DFT results

1. Sb2 V1 Zr6 in P31m, neutral H interstitial, 27-atom host supercell: r2SCAN DOS near E_F (about ±0.4 eV) 0.794 states/eV per atom
2. B2 ScPt, (110) slab, slab thickness = 11.5 Å: HSE06 DOS near E_F (about ±0.2 eV) 0.436 states/eV per atom
3. Al5 P4 Sb1 in I-4, C on the P site, on 1 of 16 sublattice sites: r2SCAN calculated largest spacing between adjacent energy levels near the Fermi level 1.595 eV, calculated occupied-unoccupied gap 0.000 eV
4. Ag1 Cu6 in Immm, (010) slab, slab thickness = 8.7 Å: r2SCAN DOS near E_F (about ±0.2 eV) 0.276 states/eV per atom
5. Ga1 Mg2 in P6_3/mmc, Ca on the Mg site, on 1 of 36 sublattice sites: WC DOS near E_F (about ±0.4 eV) 0.385 states/eV per atom
6. Au3 Ga2 Y1 in C2/m, (110) slab, slab thickness = 8.5 Å: HSE06 calculated energy gap 0.00 eV
7. TiTaW2 in F-43m, (110) surface, 9.0 Å film: N12 DOS near E_F (about ±0.2 eV) 1.237 states/eV per atom
8. Hf1 N6 Nb1 Ti4 in P4mm, Zr on the Hf site, on 1 of 4 sublattice sites: N12 (remark: doubtful: it includes the strain energy of another functional's geometry) substitution energy 0.26 eV
9. NpTe in Fm-3m, (110) surface, 10.8 Å film: PBEsol spin polarisation of the electronic states near the Fermi level 93.35 %, highest spin magnetic moment among all atomic sites 4.053 μB
10. F5 K4 Rb1 in C2/m, (100) slab, slab thickness = 11.0 Å: r²SCAN+D4 ionization potential 5.71 eV
11. Co2 Sn1 Zr2 in Cmmm, (100) slab, slab thickness = 3.9 Å: HSE06 (remark: doubtful: it includes the strain energy of another functional's geometry) surface energy σ 1.87 J/m2
12. CaNbRh2, (110) film, about 9 Å thick (on the ordered crystal's own axes), with Li for the outermost Ca: LDA WF 4.30 eV
13. V5S8 in C2/m, Li substituting for V (site 1 of 3), 1 in 10: optPBE-vdW (remark: doubtful: the moment doesn't fit the electron count, so bands are partly filled on this k-mesh) calculated occupied-unoccupied gap 0.000 eV
14. Hf3 Se10 Ti1 Zr1, S on the Se site (site 2 of 10) in a sheet, on 1 of 20 sublattice sites: PET-OMAD-S (machine-learned potential) substitution energy -0.41 eV
15. Al4 Ga1 Pt1 in P4/mmm: r²SCAN+SOC volume 17.6 Å3/atom
16. Ag3 Ga1 Sr1 in I4mm, (100) slab, slab thickness = 7.0 Å: HSE06 WF 3.66 eV
17. C4 Hf1 Mo1 Zr2 in R3m, (11-20) slab, slab thickness = 4.8 Å: N12 (remark: doubtful: it includes the strain energy of another functional's geometry) surface energy σ 3.33 J/m2
18. Cd1 N2 Si1 in Pna2_1, (010) slab, slab thickness = 6.7 Å: r2SCAN electron affinity 3.98 eV
19. As1 O8 V1 Y2 in I-4m2: revTPSS volume 13.4 Å3/atom
20. Al2 Ga1 N3 in I-4m2, (100) slab, slab thickness = 6.3 Å: HSE06 calculated direct band gap 3.400 eV; vs measured: Al2 Ga1 N3 (alloy, P63mc): band gap 4.87 eV (film, optical transmittance and reflectance)
21. Li1 Se2 Tl1 Zn1 in C2/m, (010) slab, slab thickness = 4.1 Å: r2SCAN ionization potential 5.28 eV
22. Al1 Mg3 Sc4 in P4/mmm, neutral vacant Mg site (14-fold site), 32-atom host supercell: r2SCAN avg. 1NN radial relaxation around the defect (+ outward, − inward) -0.067 Å, largest displacement of a host atom 0.155 Å
23. Nb3Rh in Pm-3n, Mo substituting for Rh, 1 in 8: PBEsol (remark: doubtful) substitution energy 1.07 eV
24. C3 Lu8 N1 in R-3m: PET-MAD-S 1.6 (machine-learned potential) volume 20.3 Å3/atom